[HSE] Ga4Mn (Im-3m), -1% isotropic strain within the (110) plane (remark: not the ground state): density of states within about 0.2 eV of the Fermi level = 0.215 states/eV per atom, spin polarisation near the Fermi level = 66.64 %, largest spin moment on one atom = 1.538 μB; vs experiment: Ga4Mn (Im-3m): ordered moment 0.8 μB (for Mn, at 1.5 K, by neutron powder diffraction, on a polycrystal)